First-principles data

L12 MnPd$_{3}$ (Pm$\bar{3}$m) by PW91 → calculated bandgap 0.00 eV
AlNbO$_{4}$ (P$\bar{4}$m2) by LAK (remark: doubtful) → harmonic mean of the directional hole effective masses 1.123 m_0
BaSrTi2O6 (P4/mmm) by DFT (PBEsol) → calculated bandgap 1.80 eV [lab value: Ba0.5Sr0.5TiO3 (alloy, Pm-3m): optical gap = 3.96 eV (film)]
VCoNiSi3 (R3m), +3.6% uniaxial strain along [0001], other dimensions held by PET-OMat-S (machine-learned potential) → energy relative to the unstrained structure 12.93 meV per atom, uniaxial stress (tension positive) 8.348 GPa
WMo3S3Se5 (P3m1) by HSE06@PBE → calculated E$_{g}$ (direct) 1.746 eV
InSnTe$_{2}$ (P4/mmm), under biaxial strain of +0.5% in the (001) plane by DFT (PBEsol) (remark: without LO-TO splitting) → maximum zone-center phonon frequency (no LO-TO splitting) 105 1/cm
GeHfSiZr (Pmm2), lattice parameters set to ZrVSiGe values by DFT (PBEsol) → DOS near E$_{F}$ (about ±0.2 eV) 0.319 states/eV per atom
AlB2-type B$_{2}$V, under biaxial strain of -1% in the (0001) plane by BLYP → average volume per atom 8.1 Å^3/atom [lab value: unstrained B2V (P6/mmm): volume = 7.82 Å³/atom (diffraction)]